| crystal | symmetry | case | theory | remark | result | experiment |
|---|---|---|---|---|---|---|
| ordered TaW₀.₅Mo₀.₅S₄ | #1 | chlorine replacing sulfur (site 2 of 8), on 1 of 16 sublattice sites | PBE+D3(BJ) | - | density of states within about 0.4 eV of the Fermi level 0.336 states/eV per atom | - |
| Al₂TaVO₈ | #82 | - | LDA+U | doubtful | hole mass (harmonic mean over directions) 1.530 m_e | - |
| ordered ScIn₀.₅Ga₀.₅O₃ | #146 | cadmium replacing gallium, on 1 of 4 sublattice sites | DFT (LDA) | - | net spin moment of the cell 1 μB; largest spin moment on one atom 0.123 μB | - |
| W₂MoGe₂Si₄ | #44 | neutral tungsten vacancy, 27-atom cell, μ_i = μ_i(pure element) | PET-OMAD-S (machine-learned potential) | - | formation energy 2.88 eV | - |
| TiTaC₂ | #166 | neutral titanium vacancy, 32-atom cell, μ_i = μ_i(pure element) | DFT (PBEsol) | - | formation energy 7.67 eV | - |
| Au | I4/mmm | (100) surface, 11.9 Å film | DFT (PBE) | - | work function 4.87 eV | Au (fcc, Fm-3m): work function = 5.22 eV (single crystal, (100) face) |
| Cd2As2O7 | - | (110) film, about 11 Å thick, with S for the outermost O | PBE0@PBE | - | ionization potential 8.16 eV | - |
| GaB₃Sb₄ | #215 | - | MS2 | - | formation energy 0.35 eV per atom | - |
| (001)-oriented TiSiGe surface | #13 | 12.0 Å thick layer | DFT (r2SCAN) | - | density of states within about 0.2 eV of the Fermi level 0.530 states/eV per atom | - |
| antimony telluride (Sb₂Te₃) | #166 | 2D sheet, 3 monolayers | DFT (LDA) | - | ionization potential 4.83 eV | - |
| CuTiCrS4 | Imma | - | DFT (LDA) | doubtful: it includes the strain energy of another functional's geometry | energy of mixing from CuTi2S4 and CuCr2S4 in the Fd-3m structure 3.238 meV/atom | - |
| Sb2Se3 | Pnma | sheet, 2 layers | PBE+D3 | - | ionization potential 5.11 eV | Sb2Se3 (orthorhombic, Pbnm setting, Pnma): ionisation energy = 5.13 eV ((100) face, XPS valence band edge and secondary electron cut-off) |
| ordered AlP₀.₂₅As₀.₅Sb₀.₂₅ | #6 | germanium replacing antimony, on 1 of 4 sublattice sites | AM05 | doubtful: it includes the strain energy of another functional's geometry | substitution energy 0.74 eV | - |
| ordered Sn₀.₄Si₀.₆C | #160 | bismuth replacing silicon (site 2 of 3), on 1 of 9 sublattice sites | DFT (PBE) | doubtful: it includes the strain energy of another functional's geometry | substitution energy 3.73 eV | - |
| tungsten disilicide (WSi₂) | - | (001) slab, with a thickness of about 12 Å | DFT (r2SCAN) | - | work function 4.60 eV | - |
| ordered GeS₀.₅Se₀.₅ | - | 2D sheet | DFT (LDA) | - | electron affinity 3.67 eV | - |
| (110)-oriented Na₂BrF surface | #123 | 14.0 Å thick layer | HSE06@PBE | - | calculated smallest direct gap 6.129 eV | - |
| (100)-oriented ordered AlAs₀.₄Sb₀.₆ surface | #119 | 4.2 Å thick layer | DFT (PBE) | - | electron affinity 3.72 eV | - |
| ordered SnSSe₀.₅Te₀.₅ | #156 | with -0.75% equibiaxial strain parallel to (0001) in the ordered crystal's frame | revPBE+D3(BJ) | - | density of states within about 0.4 eV of the Fermi level 0.278 states/eV per atom | - |
| (112̄0)-oriented ordered Cd₀.₅Zn₀.₅O surface | #160 | 10.1 Å thick layer | SevenNet-0 (machine-learned potential) | - | surface energy 0.58 J/m² | - |
| rhombohedral lanthanum aluminate | - | - | DFT (PBE) | - | shear modulus (Hill average) 62.68 GPa; Young's modulus (Hill average) 168.5 GPa; elastic constant C11 288.5 GPa; elastic constant C12 164.0 GPa; elastic constant C13 85.16 GPa; elastic constant C33 378.0 GPa | C11 = 337 GPa (Brillouin scattering and ultrasound), C12 = 151 GPa (Brillouin scattering and ultrasound), C13 = 93 GPa (Brillouin scattering and ultrasound), C33 = 411 GPa (Brillouin scattering and ultrasound) |
| Sc₅GaN₆ | #164 | neutral scandium vacancy (site 3 of 3), 48-atom cell, μ_i = μ_i(pure element) | SevenNet-l3i5 (machine-learned potential) | - | formation energy 7.65 eV | - |
| silver nitrite (AgNO₂) | #44 | 2D sheet, 1-layer | LAK | - | electron affinity 5.01 eV | - |
| ordered In₀.₅Ga₀.₅Se | #164 | 2D sheet, 3 monolayers | HSE06@PBE | doubtful | electron affinity 4.42 eV | - |